DFT (LDA) run on Mg₂SiS₄ (space group P3̄m1, trigonal) finished: average electron effective mass = 0.31 m0
SevenNet-0 (machine-learned potential) run on InGa₂Al₃N₆ (space group P3m1, trigonal), biaxially strained by -2.25% in the (0001) plane, cell otherwise fixed finished: E_strain = 17.07 meV atom⁻¹, average in-plane normal stress (+ tensile, − compressive) = -10.75 GPa
DFT-r2SCAN run on PtFe₆Ni₇ (space group P4/mmm, tetragonal), at p = 4.5 GPa finished: average DOS within approximately ±0.4 eV of the Fermi level = 0.719 states/eV per atom, spin polarization near EF = -56.51 %, largest atomic spin magnetic moment = 2.945 Bohr magnetons
MACE-MPA-0 (machine-learned potential) run on CoPd₂Ni₉ (space group I4/mmm, tetragonal), ordering with I4/mmm symmetry, 67% of pairs unlike finished: formation energy per atom = 0.04 eV per atom
DFT-HSE06 run on MgV2O4 (space group Cmcm) finished: largest atomic spin magnetic moment = 1.844 Bohr magnetons [expt.: MgV2O4 (tetragonally distorted spinel, I-4m2): ordered moment 0.47 μB (for V, neutron diffraction)]
DFT-r2SCAN run on MgCdSn₄O₆ (space group Pm, monoclinic) (remark: doubtful: the gap is so narrow that the bands may be inverted) finished: average electron effective mass = 0.71 m0
PET-OMat-S (machine-learned potential) run on IrCoRhAl4 (space group Amm2), +2% biaxial strain in the (001) plane finished: V/N = 14.8 A^3/atom
r2SCAN+rVV10 run on Ni₂SSe₂ (space group R3̄m, rhombohedral), at p = 6 GPa finished: cell length a = 3.405 Å, unit cell dimension c = 22.33 Å, density = 6.830 g/cc, avg. NN distance rNN = 2.333 Å, shortest center-to-vertex distance in the S coordination polyhedron = 2.400 Å, longest S bond length in the first coordination shell = 2.400 Å